Simulation summary

When Ga3AlN4 (alloy, P63mc) is measured, the band gap is 3.95 eV (film, 106 nm, 300 K, spectroscopic ellipsometry). With vdW-DF, we obtain for Ga3AlN4 [Cm] (-3% uniaxial strain along [001]) a calculated lowest direct bandgap of 2.621 eV. Calculations on AlInSb₂ [I-42d] (+3% biaxial (001) strain at constant perpendicular cell length) with PET-MAD-S 1.6+D3(BJ) (machine-learned potential) yield an E_strain of 17.70 meV/atom and an average in-plane normal stress (+ tensile, − compressive) of 2.829 GPa. Calculations on SrCaDySbO6 [F-43m] with PBE yield an a of 8.367 Å, a calculated density of 5.760 g/cm^3 and an average nearest-neighbor distance ⟨d_NN⟩ of 2.204 Å. With HSEsol, we obtain for ZrWS₄ [P1] (remark: doubtful: it includes the strain energy of another functional's geometry) a ΔE vs. I-4 order of -83.09 meV/atom. As measured, AlAs (F-43m) has a static permittivity of 10.06 (300 K). With PBE, we obtain for aluminum arsenide (AlAs) a static relative permittivity of 12. Calculations on Ga₂PAs [Pmn2₁] (biaxial ε_∥ = +1%, (001) plane) with PET-OMat-S (machine-learned potential) yield a volume per atom of 23 Å3/atom. Calculations on ZnCdS₂ [P-4m2] (constrained to the CdZnSe₂ lattice) with LDA yield a bulk elastic modulus of 38 GPa. Experiment gives LiNbO3 (R3c) an electronic permittivity of 4.5 (single crystal, at 1060 nm, square of refractive index at 1.06 um), a refractive index of 2.2 (at 1550 nm) and a size of the birefringence of 0.0898 (single crystal, at 650 nm). Calculations on lithium niobate (LiNbO₃) [R3m] with PBE yield a wavenumber of the lowest-lying optical phonon at the Brillouin zone centre (negative if imaginary) of 152.9 cm-1, an average high-frequency dielectric constant of 4.765, a n_∞ (orientational average) of 2.183 and a Δn (n_e − n_o) of -0.155. Calculations on CrVO3 [R3c] with PBEsol yield a DOS within ~0.2 eV of E_F of 0.507 states/eV per atom, a degree of spin polarisation around E_F of -100 % and a largest local magnetic moment (spin contribution) of 2.469 μ_B. Calculations on hafnium ditelluride (HfTe₂) [P-3m1] with PBE+D3(BJ) yield a volume per atom of 29 Å3/atom. With HSE06@PBE, we obtain for CdMg2ZnTe4 [P-42m] (+2% uniaxial strain along [100]) a calculated lowest direct bandgap of 2.292 eV. Calculations on lithium aluminum telluride (LiAlTe₂) [R-3m] with PET-OMat-S (machine-learned potential) yield a bulk elastic modulus of 34 GPa. With PBE, we obtain for Al3PAsSb [Cm] a wavenumber of the lowest-lying optical phonon at the Brillouin zone centre (negative if imaginary) of 77.86 cm-1. Calculations on Zn₂Hg₂CdTe₅ [Imm2] (under uniaxial strain of +2.25% in the [100] direction, other dimensions fixed) with PBEsol (remark: without LO-TO splitting) yield a highest-frequency Γ mode without LO–TO splitting of 172 cm-1. Calculations on GaAlAs₂ [P3m1] with PBEsol (remark: doubtful) yield a static relative permittivity of 14. Calculations on SnZr₂Hf₂S₁₀ [P-3m1] with PET-OMAD-S+D3(BJ) (machine-learned potential) yield a bulk elastic modulus of 48 GPa. With MACE-MPA-0 (machine-learned potential), we obtain for SnReSe4 [P2/m] (remark: doubtful: it includes the strain energy of another functional's geometry) a formation energy from the elements of -0.2 eV atom⁻¹. With r2SCAN, we obtain for V₃NbO₈ [Cm] (NM calculation) a volume per atom of 12 Å3/atom. Calculations on CuAg₂Ni₃ [P3m1] with PBE yield a magnetization M of 0.3 μ_B/atom. Calculations on W3MoO12 [P4] with LDA (remark: doubtful) yield a hole effective mass (harmonic mean over directions) of 1.777 m₀. With r2SCAN, we obtain for Hg₂PCl [P3m1] a volume per atom of 29 Å3/atom. Calculations on ZnNiZr₆ [Pm-3] (-0.8% axial strain in the [111] direction) with PBEsol yield an a of 5.373 Å, a calculated density of 7.188 g/cm^3, an average nearest-neighbor distance ⟨d_NN⟩ of 2.732 Å, a shortest Zn–neighbor distance in the first coordination shell of 3.002 Å, a longest Zn–neighbour distance in the first coordination sphere of 3.023 Å and an average lateral strain of 0.399 %. With PBEsol, we obtain for MgReSbBi [I4/mmm] (external pressure of 1 GPa) an a of 4.281 Å, a c-axis length of 19.12 Å, a calculated density of 10.26 g/cm^3, an average nearest-neighbor distance ⟨d_NN⟩ of 2.902 Å, a shortest Re–neighbor distance in the first coordination shell of 2.812 Å and a longest Re–neighbour distance in the first coordination sphere of 3.027 Å. With revPBE, we obtain for Cu₂Sc [I4₁/amd] a DOS within ~0.4 eV of E_F of 0.663 states/eV per atom. Calculations on sodium yttrium oxide (NaYO₂) [R-3m] with MACE-MPA-0+D3(BJ) (machine-learned potential) yield a formation energy from the elements of -3.0 eV atom⁻¹. In the lab, unstrained SiO2 (P42/mnm) shows an optical gap of 8.75 eV (single crystal, 290 K, optical absorption threshold). With GW (G₀W₀@PBE), we obtain for stishovite (SiO2) [P42/mnm] (+1.2% uniaxial strain along [110]) a calculated lowest direct bandgap of 7.665 eV. With PBEsol, we obtain for Ag5CuSn2 [Pmm2] (-1.5% biaxial strain in the (001) plane) an a of 4.641 Å, a unit-cell parameter b of 5.735 Å, a c-axis length of 5.209 Å, a calculated density of 10.06 g/cm^3, an average nearest-neighbor distance ⟨d_NN⟩ of 2.836 Å and a shortest Ag–neighbor distance in the first coordination shell of 2.803 Å. Calculations on Hf₂PbSnO₆ [Amm2] with LDA yield a volume per atom of 14 Å3/atom. With SevenNet-0 (machine-learned potential), we obtain for MgZnGe2O6 [R3] (remark: without LO-TO splitting) a highest-frequency Γ mode without LO–TO splitting of 663 cm-1. As measured, CdCl2 (R-3m) has a volume of 24.94 Å³/atom (diffraction). With PBE+D3(BJ), we obtain for cadmium chloride (CdCl₂) [P-4m2] a volume per atom of 28 Å3/atom. With PBEsol, we obtain for GeSi₂ [I-4m2] (remark: without LO-TO splitting) a highest-frequency Γ mode without LO–TO splitting of 478 cm-1. Calculations on SnNb₂GeO₈ [Cmm2] with TPSS (remark: doubtful: it includes the strain energy of another functional's geometry) yield a formation energy from the elements of -2.0 eV atom⁻¹.